DFT results

## thortveitite-type scandium pyrogermanate in C2/m, +1.5% biaxial strain in the (100) plane, other dimensions held
DFT-PBEsol results
wavenumber of the lowest-lying optical phonon at the Brillouin zone centre (negative if imaginary): -40.16 cm⁻¹

## Li1 Mo1 Na1 O4 in I-4
DFT-PBEsol results
conduction-band effective mass: 4.83 m_0

## In2GaP2Sb in I-4m2
DFT-HSE06 results
computed band gap: 0.8 eV

## Al2 In1 P2 Sb1 in Cm
OFR2 results
hole effective mass (harmonic mean over directions): 0.217 m_0

## Ca1 O5 Sn2 in C2/c
r²SCAN+D3(BJ)-ATM results
atomic volume: 14 Å^3/atom

## B2 Ga1 In1 N4 in I-42m, at 3 GPa
DFT-r2SCAN results
atomic volume: 9 Å^3/atom

## Ir1 Sn2 in Fm-3m
vdW-DF3-opt1 results
density of states N(E) averaged over approximately EF ± 0.4 eV: 0.445 states/eV per atom

## Fe2 P2 Y1 in I4/mmm, on the lattice of YRu2P2
DFT-HSE06 results
remark: without LO-TO splitting
highest optical phonon frequency at Γ: 341 cm⁻¹

## Mn6 N1 in P-31m, -0.8% biaxial strain in the (0001) plane
DFT-HSE06 results
wavenumber of the lowest-lying optical phonon at the Brillouin zone centre (negative if imaginary): 170.9 cm⁻¹

## Hf2ZrSSe5 in Cm
HSE06+D3 results
crystallographic density Dx: 6.399 g/cm³
average distance from each atom to its closest neighbor: 2.603 Å
a: 6.456 Å
lattice parameter b: 11.18 Å
c: 6.295 Å
angle between the a and c axes of the conventional cell: 90.06 deg

## Hg3 Pb1 Se4 in P-43m
r²SCAN+rVV10+SOC results
conduction-band effective mass: 0.38 m_0

## full-Heusler MnCo2Sn, -1.5% uniaxial strain along [110]
PBEsol+DMFT results
computed band gap: 0.0 eV

## Heusler MnCo2Si in Fm-3m, +1.5% biaxial strain in the (110) plane
DFT-HSE06 results
density of states N(E) averaged over approximately EF ± 0.2 eV: 0.256 states/eV per atom
near-EF spin polarization: 36.05 %
highest spin magnetic moment among all atomic sites: 3.515 μ_B
ΔE vs. the undeformed cell: 6.219 meV/atom
mean in-plane stress (negative in compression): 5.670 GPa
observed: unstrained MnCo2Si (L21, Fm-3m): ordered moment = 3.6 μB (for Mn)

## AgCdAlSe3 in Cm
DFT-HSE06 results
computed lowest direct bandgap: 1.383 eV

## calcium stannate in R3c
PBEsol0 results
atomic volume: 12 Å^3/atom
observed: CaSnO3 (Pm-3m): volume = 10.97 Å³/atom (diffraction)

## Ti3NbNi2 in Fmm2
DFT-PBEsol results
atomic volume: 15 Å^3/atom